DFT results

Calculations on triclinic Y3CuS6 [#2] with PBEsol+DMFT yield a largest lasting moment of a d shell in the paramagnet of 0.012 μB and a largest instantaneous moment of a d shell of 0.415 μB.

Calculations on monoclinic Ti2NbAl9 [#12] with PET-MAD-S 1.6 (machine-learned potential) yield a shear modulus (Hill average) of 91.06 GPa, a Young's modulus (Hill average) of 212.2 GPa, a Poisson's ratio (Hill average) of 0.165, a longitudinal speed of sound in a polycrystal of 7.721 km/s, a transverse speed of sound in a polycrystal of 4.889 km/s and an elastic Debye temperature of 639.8 K.

With SevenNet-0 (machine-learned potential), we obtain for RbNaTa2O6 [Amm2] a volume of 13.1 Å³ per atom.

With DFT (r2SCAN), we obtain for alpha-PbO2 [Pbcn] a lattice constant a of 5.057 Å, a lattice constant b of 5.956 Å, a lattice constant c of 5.489 Å, a density of 9.610 g/cm³, a mean distance to the nearest neighbour of 2.140 Å and a shortest distance from O to its first shell of neighbours of 2.140 Å. Measurements on it find a = 4.947, b = 5.951, c = 5.497 Å (diffraction, on the paper's own axes) and a density of 9.67 g/cm³ (α).

With hybrid DFT (HSE06), we obtain for KHCl2 [R-3m] (remark: doubtful: it includes the strain energy of another functional's geometry) an energy of formation of -1.30 eV per atom.

With r²SCAN+D3(BJ), we obtain for AgAuS2 [C2/m] (+2.25% biaxial strain in the (010) plane) a density of states within about 0.2 eV of the Fermi level of 0.078 states/eV per atom, an energy relative to the unstrained cell of 4.094 meV/atom and a mean in-plane stress, positive in tension of 1.460 GPa.

With mBEEF, we obtain for rhombohedral MgLa2SnO6 [#148] a theoretical band gap of 4.90 eV.

Calculations on orthorhombic Ag2HgSnS2Se2 [#38] with PET-OMat-S (machine-learned potential) yield a volume of 27.2 Å³ per atom.

With CHGNet 0.3.0 (machine-learned potential), we obtain for orthorhombic Fe2PtNi5 [#65] ((001)-plane biaxial strain: +1.5%) an energy relative to the unstrained cell of 1.391 meV/atom and a mean in-plane stress, positive in tension of 1.165 GPa.

Calculations on trigonal CoAu2PdIn [#156] with MACE-MPA-0 (machine-learned potential) (remark: without LO-TO splitting) yield a top optical phonon of 206 cm⁻¹.

With LAK, we obtain for triclinic BaSc2Te4O12 [#2] (-3.6% [100] uniaxial strain) a median energy of the optical transitions of 7.944 eV, an energy relative to the unstrained cell of 5.147 meV/atom and a uniaxial stress, positive in tension of -2.382 GPa.

Calculations on Ni5Co2Sn [I4/mmm] (at 10 GPa) with DFT-PBEsol yield a lattice constant a of 3.527 Å, a lattice constant c of 14.08 Å, a density of 10.05 g/cm³, a mean distance to the nearest neighbour of 2.418 Å, a shortest distance from Sn to its first shell of neighbours of 2.494 Å and a longest distance from Sn to its first shell of neighbours of 2.583 Å.

With DFT-PBEsol, we obtain for tetragonal Hf4MnCu [#123] (+1% [100] uniaxial strain) a volume of 17.8 Å³ per atom.

With hybrid DFT (HSE06), we obtain for Zn2Cd3S3Se2 [Imm2] a density of 4.907 g/cm³, a mean distance to the nearest neighbour of 2.477 Å, a lattice constant a of 4.075 Å, a lattice constant b of 4.094 Å, a lattice constant c of 29.29 Å and a mean distance from the Zn site to its 4 nearest neighbours of 2.410 Å.

With HSEsol, we obtain for kotulskite (PdTe) [P63/mmc] a density of states within about 0.2 eV of the Fermi level of 0.346 states/eV per atom and a mean Fermi velocity of 7.391 10⁵ m/s.

Calculations on trigonal RuSn4 [#152] with PET-OMat-S (machine-learned potential) yield an energy of formation of -0.10 eV per atom.

Calculations on triclinic InSeO3F [#2] with DFT (r2SCAN) yield a volume of 14.3 Å³ per atom.

With DFT (r2SCAN), we obtain for A15 V3Sn a density of states within about 0.2 eV of the Fermi level of 1.426 states/eV per atom.

With EAM (force field), we obtain for Cu4Ni [I4/mmm] a bulk modulus of 133 GPa.

Calculations on cubic cesium hexachloroniobate(V) [#216] with DFT (r2SCAN) yield a bulk modulus of 7 GPa.

With DFT-PBEsol, we obtain for tetragonal Ti3Ir4 [#139] a density of states within about 0.2 eV of the Fermi level of 0.944 states/eV per atom.

Calculations on orthorhombic CdHgS2 [#33] ((001)-plane biaxial strain: -1.5%) with DFT-PBEsol (remark: doubtful: the gap is so narrow that the bands may be inverted) yield a mean electron mass of 0.04 electron masses.

With OFR2, we obtain for triclinic C7H7ClO4 [#2] (under an applied pressure of 2 GPa) (remark: doubtful) a mean electron mass of 6.16 electron masses.

Calculations on rhombohedral Lu4Sb2BiAs [#166] (R-3m ordering, 40% unlike pairs) with DFT (r2SCAN) yield a lattice constant a of 4.228 Å, a lattice constant c of 41.92 Å, a density of 9.421 g/cm³ and a mean distance to the nearest neighbour of 2.973 Å.

Calculations on tetragonal Al2Ni [#140] with MN12-SX yield a theoretical band gap of 0.00 eV.

Calculations on thortveitite (scandium disilicate) [#12] (under an applied pressure of 10 GPa) with LC-ωPBE yield a theoretical smallest direct gap of 12.56 eV and a median energy of the optical transitions of 18.93 eV.

Calculations on CaTa7O9 [P4/mmm] with DFT-PBEsol yield a density of states within about 0.4 eV of the Fermi level of 0.225 states/eV per atom, a shear modulus (Hill average) of 121.3 GPa, a Young's modulus (Hill average) of 310.5 GPa, an elastic constant C11 of 546.8 GPa, an elastic constant C12 of 104.1 GPa and an elastic constant C13 of 106.2 GPa.

With DFT-PBEsol, we obtain for rhombohedral PbB2SnO6 [#148] a bulk modulus of 118 GPa.

With vdW-DF3-opt2, we obtain for Pb4Zn2Se5Te [P-3m1] a density of states within about 0.4 eV of the Fermi level of 0.096 states/eV per atom.

Calculations on tetragonal Ni5LiP [#123] (+4.5% [110] uniaxial strain) with DFT (r2SCAN) yield a net moment of 0.18 μB per atom.

With HSE12s, we obtain for orthorhombic TaMo3Rh2Co2 [#42] a theoretical band gap of 0.00 eV.

Calculations on AgCo4Ni3 [P3m1] (-2.25% biaxial strain in the (0001) plane, other dimensions held) with DFT (r2SCAN) yield a density of states within about 0.2 eV of the Fermi level of 0.883 states/eV per atom, a spin polarisation near the Fermi level of -68.80 %, a largest spin moment on one atom of 1.850 μB, an energy relative to the unstrained cell of 19.35 meV/atom and a mean in-plane stress, positive in tension of -12.42 GPa.